With GLLB-SC, we obtain for ordered Mg<sub>0.5</sub>Zn<sub>0.5</sub>O (space group P3m1, no. 156) ((0001) biaxial strain, ε = -1.5%) a calculated smallest direct gap of 3.983 eV. Experimentally, Mg0.5Zn0.5O (alloy, P63mc) has a band gap of 4.5 eV (film). With DFT-HSE06, we obtain for HfNiGe (space group F-43m, no. 216) (constrained to the HfNiSn lattice) a calculated smallest direct gap of 1.683 eV and a largest spin moment on one atom of 0.000 μB. With HSE06@PBE, we obtain for BaCd<sub>2</sub>P<sub>2</sub> (space group P-3m1, no. 164) a calculated smallest direct gap of 1.562 eV. Experiment gives it a band gap of 1.46 eV (powder, photoluminescence). Calculations on sodium telluride (space group Fm-3m, no. 225) with GW (G0W0 from PBE) yield a calculated smallest direct gap of 3.488 eV. With DFT (LDA), we obtain for thallium gallium diselenide (space group I4/mcm, no. 140) a calculated smallest direct gap of 0.396 eV. With DFT-r2SCAN, we obtain for In<sub>3</sub>P<sub>2</sub>As (space group P3m1, no. 156) a calculated smallest direct gap of 0.621 eV. Calculations on Sc<sub>2</sub>GaN<sub>3</sub> (space group I4/mmm, no. 139) with rSCAN yield a calculated smallest direct gap of 0.895 eV. Calculations on ordered In<sub>0.5</sub>Ga<sub>0.5</sub>N (space group P-4m2, no. 115) with rSCAN yield a calculated smallest direct gap of 0.686 eV. When In0.5Ga0.5N (alloy, wurtzite, P63mc) is measured, the band gap is 1.75 eV (film, 295 K, optical absorption). Calculations on HgF2 (space group Fm-3m) (at 6 GPa) with GW (G0W0 from PBE) yield a calculated smallest direct gap of 2.606 eV. With DFT-r2SCAN, we obtain for cuprous oxide (space group Pn-3m, no. 224) (uniaxial [001] strain of +1%) a calculated smallest direct gap of 0.752 eV. Measurements on unstrained Cu2O (cuprite, Pn-3m) find a band gap of 2.17 eV (single crystal, 1.2 K, optical absorption). Calculations on ordered Sc<sub>0.5</sub>In<sub>0.5</sub>N (space group P4/mmm, no. 123) ((001) biaxial strain, ε = -1%) with DFT-PBEsol yield a calculated smallest direct gap of 1.038 eV. With GW (G0W0 from PBEsol), we obtain for cubic Ca<sub>3</sub>PCl<sub>3</sub> ((001) biaxial strain, ε = +3%) a calculated smallest direct gap of 3.517 eV. With GW (G0W0 from PBEsol), we obtain for cubic potassium antimonide a calculated smallest direct gap of 1.502 eV. Measurements on it find a band gap of 1.4 eV (cubic, p-type). Calculations on BaS3 (space group P-421m) (-3% biaxial strain in the (110) plane, other dimensions held) with HSE06@PBE yield a calculated smallest direct gap of 2.295 eV. As measured, BaS3 (P-421m) has an optical gap of 2.6 eV (give or take 0.1, at room temperature, from a Tauc plot of transmittance, on a polycrystalline film). Calculations on half-Heusler LuNiSb (space group F-43m, no. 216) with HSE03 yield a calculated smallest direct gap of 1.450 eV. With DFT-HSE06, we obtain for zinc-blende gallium phosphide ((111) biaxial strain, ε = -2%) a calculated smallest direct gap of 3.015 eV. Measurements on unstrained GaP (F-43m) find a smallest direct gap of 2.78 eV (298 K, at zone centre). Calculations on KZnAs (space group P63/mmc) (+1% uniaxial strain along [0001]) with HSE06@PBE yield a calculated smallest direct gap of 1.183 eV. Calculations on zinc-blende SiGe (space group F-43m) (-1% biaxial strain in the (001) plane) with GW (G0W0 from PBEsol) yield a calculated smallest direct gap of 2.647 eV. Calculations on c-boron phosphide (at 20 gigapascals) with DFT-PBE yield a calculated smallest direct gap of 3.575 eV. Measurements on BP (F-43m) find a smallest direct gap of 4.25 eV (film, photo- and electroreflectance). With DFT-r2SCAN, we obtain for marcasite iron ditelluride a calculated smallest direct gap of 0.806 eV. With DFT-PBEsol, we obtain for 2H-AgInO2 (space group P63/mmc) a calculated smallest direct gap of 1.000 eV. Experimentally, AgInO2 (3-layer polytype, R-3m) has a smallest direct gap of 3.0 eV (powder, diffuse reflectance). Calculations on rock-salt strontium oxide (space group Fm-3m, no. 225) (at 3 gigapascals) with GW (G0W0 from PBE) yield a calculated smallest direct gap of 4.971 eV. As measured, SrO (Fm-3m) has a smallest direct gap of 5.79 eV (at X, at an unstated temperature, by optical measurements, on a single crystal). With PBE0@PBE, we obtain for wurtzite ZnO (space group P63mc) (+2.25% uniaxial strain along [0001]) a calculated smallest direct gap of 3.260 eV. When unstrained ZnO (P63mc) is measured, the band gap is 3.4 eV. Calculations on CdCl2-type CdBr2 (space group R-3m) with PBEsol+D3(BJ) yield a calculated smallest direct gap of 2.778 eV. Experiment gives CdBr2 (R-3m) a band gap of 4.5 eV.